Simulation summary

We ran DFT-PBE on Ta₃AlC₂ (P6₃/mmc) (+1.2% (101̄0) biaxial strain) and found that its c is 19.49 angstrom, its D_calc is 12.09 g/cm^3, its mean nearest-neighbour (NN) spacing is 2.314 angstrom, its smallest first-neighbour distance of aluminum is 2.897 angstrom, its maximum distance from Al to its first-shell neighbors is 3.138 angstrom and its perpendicular strain ε⊥ along the (101̄0) normal is -0.669 %. In the lab, unstrained Ta3AlC2 (P63/mmc) shows a = 3.09, c = 19.135 Å (293 K, diffraction) and a density of 12.2 g/cm³ (theoretical density from lattice parameters).
We ran DFT-PBEsol on MoP (P-6m2) (-1% uniaxial strain along [11-20]) and found that its c is 3.178 angstrom, its D_calc is 7.496 g/cm^3, its mean nearest-neighbour (NN) spacing is 2.433 angstrom, its smallest first-neighbour distance of phosphorus is 2.433 angstrom, its maximum distance from P to its first-shell neighbors is 2.439 angstrom and its strain averaged over the two transverse directions is 0.251 %. In experiments on unstrained MoP (P-6m2), the density is 7.34 g/cm³. In experiments on unstrained MoP (WC type, hexagonal, P-6m2), a = 3.23, c = 3.207 Å.
We ran DFT-PBE on SnSi₆C₇ (R3m) (uniaxial strain ∥ [112̄0]: -1.5%) and found that its c is 54.69 angstrom, its D_calc is 3.945 g/cm^3, its mean nearest-neighbour (NN) spacing is 1.903 angstrom, its smallest first-neighbour distance of carbon is 1.848 angstrom, its maximum distance from C to its first-shell neighbors is 2.052 angstrom and its strain averaged over the two transverse directions is 0.220 %.
When Cu₃VO₄ (I4̄2m) (uniaxial strain ∥ [100]: +1%) is calculated with DFT-PBE, the c is 9.033 angstrom, the D_calc is 5.317 g/cm^3, the mean nearest-neighbour (NN) spacing is 1.879 angstrom, the smallest first-neighbour distance of vanadium is 1.778 angstrom, the maximum distance from V to its first-shell neighbors is 1.778 angstrom and the strain averaged over the two transverse directions is -0.484 %.
We ran DFT-PBEsol on Sc₂GaAlO₆ (P6̄m2) (uniaxial strain ∥ [112̄0]: -2.4%) and found that its c is 11.70 angstrom, its D_calc is 4.445 g/cm^3, its mean nearest-neighbour (NN) spacing is 1.934 angstrom, its smallest first-neighbour distance of aluminum is 1.860 angstrom, its maximum distance from Al to its first-shell neighbors is 1.874 angstrom and its strain averaged over the two transverse directions is 0.796 %.
We ran PBE+D3(BJ) on InGaSeTe (P6̄m2) (uniaxial strain ∥ [112̄0]: +3.6%) and found that its c is 16.53 angstrom, its D_calc is 5.397 g/cm^3, its mean nearest-neighbour (NN) spacing is 2.647 angstrom, its smallest first-neighbour distance of selenium is 2.549 angstrom, its maximum distance from Se to its first-shell neighbors is 2.592 angstrom and its strain averaged over the two transverse directions is -0.916 %.
We ran DFT-r2SCAN on CePdGa6 (P4/mmm) (-1% biaxial strain in the (100) plane) and found that its c is 7.729 angstrom, its D_calc is 7.553 g/cm^3, its mean nearest-neighbour (NN) spacing is 2.590 angstrom, its smallest first-neighbour distance of palladium is 2.544 angstrom, its maximum distance from Pd to its first-shell neighbors is 2.567 angstrom and its perpendicular strain ε⊥ along the (100) normal is 1.149 %. Measurements on unstrained CePdGa6 (layered tetragonal, P4/mmm) find a = 4.345, c = 7.917 Å (single crystal X-ray diffraction).
When CoNi₄Al₅ (P4/mmm) (uniaxial strain ∥ [100]: +1%) is calculated with DFT-PBEsol, the c is 14.32 angstrom, the D_calc is 6.100 g/cm^3, the mean nearest-neighbour (NN) spacing is 2.472 angstrom, the smallest first-neighbour distance of aluminum is 2.461 angstrom, the maximum distance from Al to its first-shell neighbors is 2.482 angstrom and the strain averaged over the two transverse directions is -0.357 %.
We ran DFT-PBE on Sn₅Si₇ (P3m1) (-0.8% (101̄0) biaxial strain) and found that its c is 20.64 angstrom, its D_calc is 4.161 g/cm^3, its mean nearest-neighbour (NN) spacing is 2.497 angstrom, its smallest first-neighbour distance of tin is 2.584 angstrom, its maximum distance from Sn to its first-shell neighbors is 2.849 angstrom and its perpendicular strain ε⊥ along the (101̄0) normal is 0.738 %.
When Hf₂ZrNb₂N₅ (I4mm) (+0.8% (100) biaxial strain) is calculated with DFT-PBE, the c is 22.79 angstrom, the D_calc is 10.13 g/cm^3, the mean nearest-neighbour (NN) spacing is 2.240 angstrom, the smallest first-neighbour distance of nitrogen is 2.219 angstrom, the maximum distance from N to its first-shell neighbors is 2.367 angstrom and the perpendicular strain ε⊥ along the (100) normal is -0.548 %.
We ran DFT-PBE on CuAu-ordered Ga2PAs (P-4m2) (-1% biaxial strain in the (100) plane) and found that its c is 5.568 angstrom, its D_calc is 4.649 g/cm^3, its mean nearest-neighbour (NN) spacing is 2.406 angstrom, its smallest first-neighbour distance of arsenic is 2.448 angstrom, its maximum distance from As to its first-shell neighbors is 2.459 angstrom and its perpendicular strain ε⊥ along the (100) normal is 0.521 %.
When VTaC2 (I41/amd) (+1% uniaxial strain along [100]) is calculated with DFT-PBEsol, the c is 8.566 angstrom, the D_calc is 10.56 g/cm^3, the mean nearest-neighbour (NN) spacing is 2.115 angstrom, the smallest first-neighbour distance of tantalum is 2.156 angstrom, the maximum distance from Ta to its first-shell neighbors is 2.182 angstrom and the strain averaged over the two transverse directions is -0.152 %.
We ran DFT-PBE on Hf₈O₁₃ (R3̄) (-1.6% (101̄0) biaxial strain) and found that its c is 14.70 angstrom, its D_calc is 9.292 g/cm^3, its mean nearest-neighbour (NN) spacing is 2.073 angstrom, its smallest first-neighbour distance of hafnium is 1.985 angstrom, its maximum distance from Hf to its first-shell neighbors is 2.236 angstrom and its perpendicular strain ε⊥ along the (101̄0) normal is 1.631 %.
We ran DFT-PBEsol on ScBN₂ (R3m) (remark: doubtful) and found that its c is 15.39 angstrom.
We ran DFT-PBE on ordered Hf₀.₇₅Zr₀.₂₅O₂ (I4̄2m) (+1.2% (100) biaxial strain) and found that its c is 10.61 angstrom, its D_calc is 9.061 g/cm^3, its mean nearest-neighbour (NN) spacing is 2.062 angstrom, its smallest first-neighbour distance of oxygen is 2.055 angstrom, its maximum distance from O to its first-shell neighbors is 2.082 angstrom and its perpendicular strain ε⊥ along the (100) normal is -0.441 %.
We ran DFT-PBEsol on Pb₂ZrTiO₆ (P4mm) (uniaxial strain ∥ [100]: +0.8%) and found that its c is 4.243 angstrom, its D_calc is 7.951 g/cm^3, its mean nearest-neighbour (NN) spacing is 2.041 angstrom, its smallest first-neighbour distance of titanium is 1.759 angstrom, its maximum distance from Ti to its first-shell neighbors is 1.968 angstrom and its strain averaged over the two transverse directions is -0.297 %.